| compound | symmetry | case | measured | method | remark | result |
|---|---|---|---|---|---|---|
| In3AlP4 | Pmm2 | - | - | PBE | - | effective mass of electrons 0.09 m₀ |
| BaPbZr2O6 | #25 | +1.6% uniaxial strain along [001], other dimensions held | - | PBEsol | doubtful | directionally averaged hole effective mass (harmonic mean) 1.778 m₀ |
| CaPbHf2O6 | Pmm2 | - | - | MACE-MPA-0 (machine-learned potential) | - | volume per atom 14.3 Å3/atom |
| Heusler Cu2CoSn | - | - | - | LDA | - | mean density of states in a window of roughly ±0.2 eV centred on E_F 0.862 states/eV per atom; Fermi velocity averaged over the Fermi surface 3.553 10⁵ m/s; spin polarization around the Fermi energy -44.46 %; largest atomic spin magnetic moment 0.815 μ_B |
| Ca3Ag3P2As | #174 | - | - | PBE | - | volume per atom 20.7 Å3/atom |
| LiAgNb2O6 | #146 | - | - | PBE | - | calculated E_g 2.51 eV |
| WSe3 (tungsten triselenide) | #113 | - | - | PBE | without LO-TO splitting | highest phonon wavenumber at q = 0 (without LO–TO splitting) 345 1/cm |
| rutile titanium dioxide | - | at 3 GPa | TiO2 (anatase, I41/amd) at ambient pressure: hole mass 0.8 m_e (298 K) | PW91 | - | directionally averaged hole effective mass (harmonic mean) 2.736 m₀ |
| CdZnSn2O6 | R3 | - | - | SevenNet-0 (machine-learned potential) | - | Hill-averaged shear modulus G_H 34.03 GPa; Young's modulus (Voigt–Reuss–Hill average) 94.03 GPa; elastic modulus C11 239.3 GPa; elastic modulus C12 129.5 GPa; elastic modulus C13 84.78 GPa; elastic modulus C33 158.6 GPa |
| HfNbCr2Al2C2 | #156 | - | - | AM05 | doubtful: it includes the strain energy of another functional's geometry | heat of formation -0.36 eV atom⁻¹ |
| MgZnO2 | Cm | Cm order with 44% unlike pairs | Mg0.5Zn0.5O (alloy): band gap 4.5 eV (film) | HSE06@PBE | - | calculated E_g 3.65 eV |
| TaSnS2Se2 | P3m1 | -0.8% biaxial strain in the (0001) plane | - | PBE+D3(BJ) | doubtful | energy difference ΔE with respect to the unstrained lattice 1.430 meV atom⁻¹ |
| Pb5Si3 | #160 | - | - | PBEsol | - | density ρ 7.199 g/cm3; mean nearest-neighbour distance 2.679 Å; cell parameter a 4.463 Å; unit-cell edge length c 44.95 Å; average Pb-site bond length (4 nearest neighbors) 2.801 Å |
| V3CN2 | #155 | - | - | PBE | - | mean density of states in a window of roughly ±0.2 eV centred on E_F 0.633 states/eV per atom |
| hexagonal germania | - | - | - | revPBE | - | effective mass of electrons 0.42 m₀ |
| KSr2AsI2 | #187 | on the lattice of RbSr2AsI2 | - | HSE06@PBE | - | calculated E_g 1.57 eV |
| InLiO | #123 | -1.5% biaxial strain in the (001) plane | - | LDA | - | mean density of states in a window of roughly ±0.2 eV centred on E_F 0.138 states/eV per atom; energy difference ΔE with respect to the unstrained lattice 3.234 meV atom⁻¹; average in-plane stress (σ_xx + σ_yy)/2 (tensile > 0) -2.938 GPa |
| WVC2 | #25 | +2% biaxial strain in the (001) plane | - | PBEsol | - | mean density of states in a window of roughly ±0.2 eV centred on E_F 0.740 states/eV per atom; Fermi velocity averaged over the Fermi surface 3.034 10⁵ m/s; energy difference ΔE with respect to the unstrained lattice 16.52 meV atom⁻¹; average in-plane stress (σ_xx + σ_yy)/2 (tensile > 0) 13.78 GPa |
| Pb3ZrHf2O9 | P4/mmm | on the lattice of Ba3ZrHf2O9 | - | vdW-DF | - | calculated minimum direct energy gap 2.610 eV |
| antifluorite sodium selenide | #225 | +2% biaxial strain in the (110) plane, other dimensions held | - | GW (G₀W₀@PBE) | - | calculated E_g 3.37 eV |
| MoSTe | #160 | at 2 GPa | - | HSE06@PBE | - | calculated E_g 0.60 eV |
| ZnSnS2 | #187 | at 1 GPa | - | HSE06@PBE | - | calculated minimum direct energy gap 0.941 eV |
| beta-Ti3Au | Pm-3n | +1% biaxial strain in the (001) plane | unstrained Ti3Au (Pm-3n): volume 16.54 Å³/atom (diffraction) | PBEsol | - | volume per atom 16.2 Å3/atom |
| GaSBr | #59 | - | - | LDA | doubtful | effective mass of electrons 0.62 m₀ |